Task: estimate the PBE result for TiO₂ (space group P3₁21, No. 152) (remark: doubtful).
Answer: harmonic average of the effective mass of holes over crystal directions 1.724 mₑ
In the lab, TiO2 (anatase, I41/amd) shows a hole mass of 0.8 m_e (298 K).

Q: What does vdW-DF-C09 give for Mg₂CdZn₂O₅ (space group Imm2, No. 44)?
A: The theoretical band gap E_g is 1.0 eV.

Task: estimate the GFN1-xTB (tight binding) result for wurtzite SiGe (space group P63mc).
Answer: G_VRH 37.98 GPa, polycrystalline Young's modulus (Hill) 97.62 GPa and ΔE (vs. P3m1 phase) 15.80 meV per atom

Q: What does PBE+D3(BJ) give for TiSnS4 (space group P3m1)?
A: The frequency of the lowest Γ-point optical mode (negative values denote imaginary frequencies) is 26.97 cm⁻¹.

Task: estimate the RPBE result for HfZrWC (space group P6̄m2, No. 187) (-1% uniaxial strain along [0001]).
Answer: average DOS within approximately ±0.2 eV of the Fermi level 0.886 states/eV per atom, E(ε) − E(0) 1.088 meV per atom and uniaxial tensile stress (negative in compression) -2.263 GPa

Task: estimate the LAK result for In₇P₆As (space group R3m, No. 160).
Answer: electron effective mass 0.10 mₑ

Q: What does PBEsol give for Ti₂Mo₂CN (space group Imm2, No. 44) (+1.6% biaxial strain in the (100) plane)?
A: The a-axis length is 4.143 angstrom, the length of lattice vector b is 4.268 angstrom, the c-axis length is 8.501 angstrom, the density is 6.929 g/cm3, the ⟨d_NN⟩ is 2.044 angstrom and the d_min(N–first shell) is 2.001 angstrom.

Q: What does PBE+U give for Na2GdAgI6 (space group R3)?
A: The formation energy from the elements is -1.3 eV/atom.

Q: What does PBEsol give for a sheet of PbSe?
A: The average in-plane Young's modulus Y_2D is 54.54 N/m.

Task: estimate the PBE result for MgZnO₂ (space group P3m1, No. 156) (+2.4% biaxial strain in the (0001) plane).
Answer: a-axis length 3.379 angstrom, c-axis length 5.063 angstrom, density 4.035 g/cm3, ⟨d_NN⟩ 2.014 angstrom, d_min(Zn–first shell) 2.021 angstrom and distance from Zn to its farthest first-shell neighbor 2.026 angstrom

Task: estimate the BLYP result for hcp Ag (space group P6₃/mmc, No. 194).
Answer: bulk elastic modulus 78 GPa
In the lab, Ag (Fm-3m) shows a bulk modulus of 100 GPa (approximate value).

Task: estimate the HSE06@PBE result for BaB2ZrO6 (space group R-3).
Answer: theoretical min. direct gap 6.476 eV

Q: What does r2SCAN give for In₂GaP₂As (space group P3m1, No. 156) (on the lattice of In2GaP2Sb)?
A: The theoretical min. direct gap is 0.353 eV.

Task: estimate the GFN1-xTB (tight binding) result for Co₂PtNiSi₄ (space group Pm, No. 6) (-1.5% biaxial strain in the (001) plane, other dimensions held) (remark: doubtful: it relaxed to a cell whose proportions differ from the given one's by over 8%).
Answer: E(ε) − E(0) 5.476 meV per atom and mean biaxial stress (tension positive) -5.032 GPa

Q: What does PBE+D3(BJ) give for W3MoTe8 (space group Pm) (+1% biaxial strain in the (001) plane)?
A: The distance from W to its farthest first-shell neighbor is 2.879 angstrom and the relative change in the (001) interplanar spacing is -1.128 %.

Task: estimate the r2SCAN result for HfTi₂Nb₃C₅N (space group Cm, No. 8).
Answer: theoretical band gap E_g 0.0 eV

Task: estimate the PW91 result for Mo (space group Im-3m).
Answer: mean carrier speed at the Fermi energy 7.859 10⁵ m/s

Q: What does RPBE give for CuCdS2 (space group P-4m2) (at 6 GPa)?
A: The average DOS within approximately ±0.2 eV of the Fermi level is 0.745 states/eV per atom and the mean carrier speed at the Fermi energy is 3.049 10⁵ m/s.

Q: What does rigid-ion Morse (force field) give for theta-Al₂O₃ (+0.5% biaxial strain in the (001) plane)?
A: The cell volume per atom is 9 Å^3/atom.
When unstrained Al2O3 (C2/m) is measured, the volume is 9.37 Å³/atom (diffraction).

Q: What does PBE give for A15 Zr₃Au (space group Pm3̄n, No. 223) (+1% biaxial strain in the (110) plane)?
A: The theoretical band gap E_g is 0.0 eV.
In the lab, unstrained Zr3Au (Pm-3n) shows a band gap of 0 eV (a metal, no gap).

Q: What does HSE06@PBE give for In₈GeSiO₁₆ (space group P1̄, No. 2) (at 6 GPa)?
A: The theoretical min. direct gap is 2.938 eV.

Task: estimate the PBE result for ZrW₅N₆ (space group P3̄1m, No. 162) (+1% uniaxial strain along [1-100]).
Answer: cell volume per atom 11 Å^3/atom

Task: estimate the PBEsol result for LaMnGa2 (space group P4/mmm) (-2.4% biaxial strain in the (001) plane).
Answer: relative change in the (001) interplanar spacing 3.003 %

Q: What does rVV10 give for BAs (space group Fmm2, No. 42)?
A: The cell volume per atom is 19 Å^3/atom.
Experiment gives BAs (F-43m) a volume of 13.63 Å³/atom (diffraction).

Task: estimate the PET-OMAD-S (machine-learned potential) result for Mg2CdPI2Cl (space group P4/mmm) (-2% uniaxial strain along [001]).
Answer: cell volume per atom 25 Å^3/atom

Task: estimate the PBE result for příbramite (CuSbSe₂) (-3% biaxial strain in the (010) plane, other dimensions held).
Answer: E(ε) − E(0) 14.06 meV per atom and mean biaxial stress (tension positive) -3.273 GPa

Q: What does LDA give for Pb₂HfZrO₆ (space group P4/mmm, No. 123) (at 12 GPa)?
A: The theoretical band gap E_g is 2.4 eV.

Q: What does PBE give for ZrTaSi₂ (space group Pmmm, No. 47)?
A: The average DOS within approximately ±0.2 eV of the Fermi level is 0.532 states/eV per atom and the mean carrier speed at the Fermi energy is 5.721 10⁵ m/s.

Q: What does PBE0@PBE give for KBBF (KBe₂BO₃F₂) (-0.75% biaxial strain in the (0001) plane)?
A: The theoretical min. direct gap is 8.522 eV.
As measured, unstrained KBe2BO3F2 (R32) has an optical gap of 8.43 eV (UV absorption edge).

Task: estimate the PBEsol result for CaZn₂PSb (space group Pmmm, No. 47).
Answer: formation energy from the elements -0.4 eV/atom

Task: estimate the PBE result for Sc2GeHfO7 (space group Cm).
Answer: theoretical band gap E_g 4.3 eV

Task: estimate the LDA result for TiTaO₄ (space group P4̄m2, No. 115).
Answer: cell volume per atom 10 Å^3/atom